Computed values

compound  symmetry  method  volume [Å³/atom]  expt.
Tm4S3  R-3m  DFT-PBEsol  21.0  -
ScW2B6 (scandium tungsten boride)  No. 166  DFT-r2SCAN  9.0  -
TiSiSe  No. 129  r2SCAN+rVV10  16.2  -
Tm2Mo2O7 (thulium molybdenum oxide)  No. 36  r2SCAN+U  12.6  -
TlH2PO4  No. 2  r2SCAN+rVV10  12.6  volume 13.03 Å³/atom (210 K, diffraction)
Cu2ZnSiTeS3  Cm  DFT-r2SCAN  19.8  -
Fe2P-type Pd2Ge  -  DFT-r2SCAN  15.1  -
Li3Nb2N4 (lithium niobium nitride)  No. 166  DFT-r2SCAN  9.8  -
CaPt2O4 (calcium platinum oxide)  No. 131  DFT-r2SCAN  13.2  -
LiAg2Sb (lithium silver antimonide)  No. 139  DFT-r2SCAN  18.9  -
Pb4Cu2Se5 (lead copper selenide)  No. 12  DFT-r2SCAN  25.7  -
Co3P (cobalt phosphide)  No. 129  DFT-PBEsol  10.9  -
ZnB2Se4  Pban  r2SCAN+rVV10  22.8  -
KBiP2S6  No. 4  DFT-r2SCAN  25.1  volume 24.25 Å³/atom (293 K, diffraction)
Cs6Ni3Sb2P4  No. 63  DFT-r2SCAN  33.0  -
Li6Cd5SnSb4  I-4  r2SCAN+rVV10  23.3  -
KCu2Se2 (potassium copper selenide)  No. 139  r2SCAN+rVV10  20.9  KCu2Se2 (Fmmm): volume 21.91 Å³/atom (diffraction)
Mg3P8 (magnesium phosphide)  No. 5  DFT-r2SCAN  21.5  -
SrCaAl2Nb2O10  No. 7  DFT-r2SCAN  13.0  -
La7Mg2N8  P-3m1  DFT-PBEsol  17.0  -
Li2Ca8O9 (lithium calcium oxide)  No. 164  DFT-r2SCAN  12.9  -
CaCdTi2O6  Pm  r2SCANh  11.0  -
SnMo2O8 (tin molybdenum oxide)  No. 198  DFT-r2SCAN  16.9  -
Ca3La3In2 intermetallic  No. 166  DFT-r2SCAN  33.1  -